Simulation summary

Formula, Space group, Theory, r²SCAN bandgap including SOC [eV], experiment
Rb2Ag2TiSe4, "C222, #21", r²SCAN with spin–orbit coupling, 1.57, -
K2NaGa3F12, "R-3m, #166", r²SCAN with spin–orbit coupling, 6.37, -
Sr8As5Br, "I-4, #82", r²SCAN with spin–orbit coupling, 1.63, -
KAg2ScCl6, "R3, #146", r²SCAN with spin–orbit coupling, 2.83, -
RbSr2LaBr8, "P2/m, #10", r²SCAN with spin–orbit coupling, 3.78, -
SrHg2Br6, "C2/m, #12", r²SCAN with spin–orbit coupling, 1.71, -
Ba4P2S, "Fd-3m, #227", r²SCAN with spin–orbit coupling, 1.32, -
RbScF4, Cmcm, r²SCAN with spin–orbit coupling, 6.91, -
Cs2RbYF6, "P-1, #2", r²SCAN with spin–orbit coupling, 7.23, -
K2Pb2Te2Se, "C2/m, #12", r²SCAN with spin–orbit coupling, 0.47, -
CsCuF6, R-3m, r²SCAN with spin–orbit coupling, 1.11, -
sodium bismuthide (Na3Bi), "P-3c1, #165", r²SCAN with spin–orbit coupling, 0.00, "Na3Bi (6-layer polytype, P63/mmc): band gap 0.07 eV (film, 4 layers, 4.5 K, scanning tunnelling spectroscopy)"
Na2CoGaO4, "R-3m, #166", r²SCAN with spin–orbit coupling, 1.91, -
KNaS, "Pnma, #62", r²SCAN with spin–orbit coupling, 3.21, -
Ag2PtCl2F4, "C2/m, #12", r²SCAN with spin–orbit coupling, 1.40, -
C13H12CrO5, P-1, r²SCAN with spin–orbit coupling, 3.34, -
Na3PtGa3O8, R-3m, r²SCAN with spin–orbit coupling, 2.92, -
Mg2InPN4, "Pmn21, #31", r²SCAN with spin–orbit coupling, 2.36, -
Ag2In2SnS6, "C2/m, #12", r²SCAN with spin–orbit coupling, 1.02, -
ordered Na0.75Li0.25I, "Cmmm, #65", r²SCAN with spin–orbit coupling, 4.31, -
Cs3Cd2SnF9, P-3m1, r²SCAN with spin–orbit coupling, 2.85, -
K6NbTlAs4, "Pnma, #62", r²SCAN with spin–orbit coupling, 1.47, -
CoSeCl, "P21/m, #11", r²SCAN with spin–orbit coupling, 1.04, -
LiH2At, Cmcm, r²SCAN with spin–orbit coupling, 4.06, -
Zn2AsCl, I-42d, r²SCAN with spin–orbit coupling, 1.75, -
Rb2AgH3, "Fmmm, #69", r²SCAN with spin–orbit coupling, 1.68, -
C8H24Br2N4, "P21/c, #14", r²SCAN with spin–orbit coupling, 5.33, -
C15H11Br2CuN2O, "P-1, #2", r²SCAN with spin–orbit coupling, 0.52, -
CsK4CuAs2, "P63/mmc, #194", r²SCAN with spin–orbit coupling, 0.73, -
C12H8Cl2N2, "P21/c, #14", r²SCAN with spin–orbit coupling, 2.21, -
C13H20O7, "P21, #4", r²SCAN with spin–orbit coupling, 4.96, -
BaAg2SiTe2Se2, "C2, #5", r²SCAN with spin–orbit coupling, 0.40, -